wurtzite cadmium telluride(11-20) surface (No. 186), d_slab = 9.2 Å
functional: HSE06@PBE
computed minimum direct band gap: 2.353 eV
experiment: CdTe (P63mc): band gap 1.47 eV (film, UV-Vis absorption)

ZnTe (F-43m), (110) surface, 6.4 Å film
functional: DFT-HSE06
computed minimum direct band gap: 2.827 eV
experiment: bulk ZnTe (F-43m): band gap 2.26 eV (298 K)

trigonal LN(11-20) surface, d_slab = 10.1 Å
functional: HSE06@PBE
computed minimum direct band gap: 5.080 eV
experiment: bulk LiNbO3 (R3c): smallest direct gap 3.8 eV (single crystal, optical absorption)

scandium(III) telluride (No. 166)
functional: DFT-HSE06
computed minimum direct band gap: 1.784 eV

Al2GeSiO7(010) surface (No. 8), d_slab = 11.8 Å
functional: HSE06@PBE
computed minimum direct band gap: 4.871 eV

InGa2Al2Sb5(11-20) surface (No. 160), d_slab = 6.7 Å
functional: DFT (LDA)
computed minimum direct band gap: 0.383 eV

4H-tin(IV) sulfide, free-standing 2D crystal, N = 2 layers
functional: PBE+D3
computed minimum direct band gap: 1.682 eV
experiment: bulk SnS2 (CdI2 type, P-3m1): smallest direct gap 2.88 eV (single crystal, forbidden direct transitions, optical absorption)

9R-zinc sulphide
functional: DFT-HSE06
computed minimum direct band gap: 3.305 eV
experiment: ZnS (zincblende, F-43m): band gap 3.66 eV (300 K)